We ran SevenNet-0 (machine-learned potential) on ZnSiSb2 in P3m1 (+1.2% uniaxial strain along [0001]) and found that its atomic volume is 28.6 Å³/atom.
We ran PET-OMat-S (machine-learned potential) on Ni3N in P6322 and found that its atomic volume is 9.8 Å³/atom.
When Ga2In5PAs6 in R3m is calculated with SevenNet-0 (machine-learned potential), the atomic volume is 27.4 Å³/atom.
We ran GGA-PBEsol on GeSiCSn in P3m1 and found that its atomic volume is 18.3 Å³/atom.
We ran PET-MAD-S 1.6+D3(BJ) (machine-learned potential) on TaBiCs4Cl12 in P-3m1 and found that its atomic volume is 31.8 Å³/atom.
When ordered AlP0.8As0.2 in I-4 (-1.2% uniaxial strain along [001]) is calculated with PET-MAD-S 1.6 (machine-learned potential), the atomic volume is 20.9 Å³/atom.
As measured, CuS (P63/mmc) has a volume of 17.04 Å³/atom (diffraction). We ran AM05 on CuS in P63mc and found that its atomic volume is 17.1 Å³/atom.
We ran GGA-PBEsol on RuV3 in Fm-3m and found that its atomic volume is 12.9 Å³/atom.